## hexagonal ordered CdCl<sub>1.5</sub>Br<sub>0.5</sub> (P-6m2)
PBE results
energy of formation: -0.93 eV/atom

## trigonal LaScO<sub>3</sub> (lanthanum scandate) (P-3m1)
MACE-MPA-0 (machine-learned potential) results
lowest optical phonon at the zone centre (negative if imaginary): 59.00 cm⁻¹

## cubic CuO (copper(II) oxide) (F-43m)
MACE-MPA-0 (machine-learned potential) results
shear modulus (Hill average): 11.35 GPa
Young's modulus (Hill average): 33.13 GPa
energy relative to the P42/mmc structure: 154.2 meV/atom
experiment: CuO (C2/c): shear modulus = 47 GPa (polycrystal, measured elastic data extrapolated to full density), Young's modulus = 125 GPa (polycrystal, measured elastic data extrapolated to full density)

## NaF (P63/mmc)
LDA results
shear modulus (Hill average): 14.04 GPa
Young's modulus (Hill average): 38.41 GPa
energy relative to the rocksalt structure: 68.42 meV/atom
Poisson's ratio (Hill average): 0.368
experiment: NaF (Fm-3m): shear modulus = 30.7 GPa, Young's modulus = 76 GPa, Poisson's ratio = 0.24 (single crystal, 300 K, isotropic average of handbook single-crystal elastic constants)

## SnSi6C7 (R3m), +1.5% uniaxial strain along [11-20]
PBE results
lattice constant c: 54.55 Å
density: 3.862 g/cm³
mean distance to the nearest neighbour: 1.907 Å
shortest distance from C to its first shell of neighbours: 1.851 Å
longest distance from C to its first shell of neighbours: 2.062 Å
mean transverse strain: -0.229 %

## rhombohedral LiNbSe<sub>3</sub> (R-3c), at 2 GPa
r2SCAN results
density of states within about 0.2 eV of the Fermi level: 0.129 states/eV per atom

## MnP-type palladium monosilicide
PBEsol results
lattice constant a: 5.544 Å
lattice constant b: 3.447 Å
lattice constant c: 6.087 Å
density: 7.680 g/cm³
mean distance to the nearest neighbour: 2.431 Å
shortest distance from Pd to its first shell of neighbours: 2.431 Å
experiment: a = 5.617, b = 3.391, c = 6.153 Å (diffraction, on the paper's own axes), density = 7.76 g/cm³ (MnP type)

## PtS2, sheet
PBE+SOC results
calculated band gap: 1.77 eV

## HfW2TiO8 (Cmm2)
PBE results
volume: 11.7 Å³/atom

## In2AuCl3 (P-3m1)
PBEsol results
hole mass (harmonic mean over directions): 0.552 m_e

## cubic ClCsO<sub>4</sub>, uniaxially strained by +1% along [110], zero transverse strain
HSE06@PBE results
calculated smallest direct gap: 7.189 eV

## monoclinic ordered Ge<sub>1.5</sub>Si<sub>1.5</sub>N<sub>4</sub> (Pm), uniaxially strained by -1.5% along [100]
PBEsol results
volume: 11.3 Å³/atom

## monoclinic HfN<sub>6</sub>Zr<sub>5</sub> (C2/m), uniaxially strained by +1% along [001]
PBE results
density of states within about 0.4 eV of the Fermi level: 0.324 states/eV per atom
energy relative to the unstrained cell: 1.309 meV/atom
uniaxial stress, positive in tension: 3.747 GPa

## hexagonal BP (boron phosphide) (P-6m2)
r2SCAN results
density of states within about 0.2 eV of the Fermi level: 0.290 states/eV per atom
mean Fermi velocity: 15.21 10⁵ m/s

## cubic aluminum trifluoride, +1% (001) biaxial strain
PBEsol results
energy relative to the unstrained cell: 2.419 meV/atom
mean in-plane stress, positive in tension: 3.236 GPa

## tetragonal N<sub>2</sub>VZr (P4/mmm)
SevenNet-0 (machine-learned potential) results
lowest optical phonon at the zone centre (negative if imaginary): -139.6 cm⁻¹